| Crystal | Space group | System | Method | Result | experimental value |
|---|---|---|---|---|---|
| Ce3GeTe2 | C2/m | - | r²SCAN | enthalpy of formation -1.54 eV per atom | - |
| MgZn3Se4 | P-43m | - | HSE06 | HSE06 BTE lattice thermal conductivity κ_L in the best-conducting direction at room temperature 13.05 W/m-K | - |
| TiCu5 | P-62m | spin-orbit: if heavy | isotropic Eliashberg theory in r2SCAN | isotropic Eliashberg T_c 0.3 K | - |
| mullite-type Al₅O₆(BO₃) | - | - | HSE06 | computed E_g (direct) 6.82 eV | - |
| MnCo₂Ga₄ intermetallic | R3̄m | - | r²SCAN | net spin moment 0.00 μB per atom | - |
| chromium aluminum boride (Cr₃AlB₄) | Pmmm | - | r²SCAN | T_vis (daylight, 10 nm thick film) 24 %; −ε_1/ε_2 at 633 nm 0.00; optical reflectance for 633 nm light 50 %; polarised reflectance contrast ΔR at 633 nm 3 points; average interband ε_2 from 800 to 2500 nm 44.0; mean absorption cross section per unit volume of a small sphere in water at wavelengths from 700 to 1350 nm 4.6 μm² per μm³ | - |
| cadmium platinum oxide (CdPt₃O₆) | Cmmm | temperature: 300 | HSE06 | HSE06 BTE lattice thermal conductivity κ_L in the best-conducting direction at room temperature 57.28 W/m-K; isotopically pure mean κ_L at room temperature (HSE06, BTE) 45.59 W/m-K; four-phonon scattering fraction for heat-carrying phonons at room temperature (BTE, HSE06) 6.5 %; HSE06 BTE mean free path Λ_50 at 50% thermal conductivity accumulation at room temperature 191.8 nm; κ_L along a at room temperature (HSE06, BTE) 42.37 W/m-K; phononic thermal conductivity κ_ph parallel to the crystallographic b axis at room temperature from the BTE at the HSE06 level 33.39 W/m-K | - |
| Sr₂CdSbP | Cmc2₁ | - | HSE06 | computed E_g (direct) 1.03 eV | - |
| orthorhombic perovskite samarium scandate | - | - | r²SCAN | static dielectric constant κ 23.8 | static permittivity = 24 (capacitance at room temperature) |
| AgCuHgSnS4 | I-4 | - | r2SCAN+rVV10 | cell volume per atom 22.6 Å^3/atom | - |
| bismuth indium selenide (Bi₂In₂Se₅) | R3m | carriers: holes | HSE06 | HSE06 hole effective mass along the lightest direction 0.19 m₀; HSE06-calculated hole mass m_h along the highest-mass direction 0.32 m₀; assured hole DOS mass m_dh calculated with the HSE06 hybrid functional 0.21 m₀; N_v*K* for holes (HSE06) 0.7; assured hole Fermi surface complexity factor (HSE06) 0.7; smallest HSE06-calculated vertical energy distance from the hole band to the next band near the VB edge 0.86 eV | - |
| magnesium cadmium zinc selenide (MgCd₂ZnSe₄) | I4̄ | - | HSE06 | computed electronic band gap 2.19 eV | - |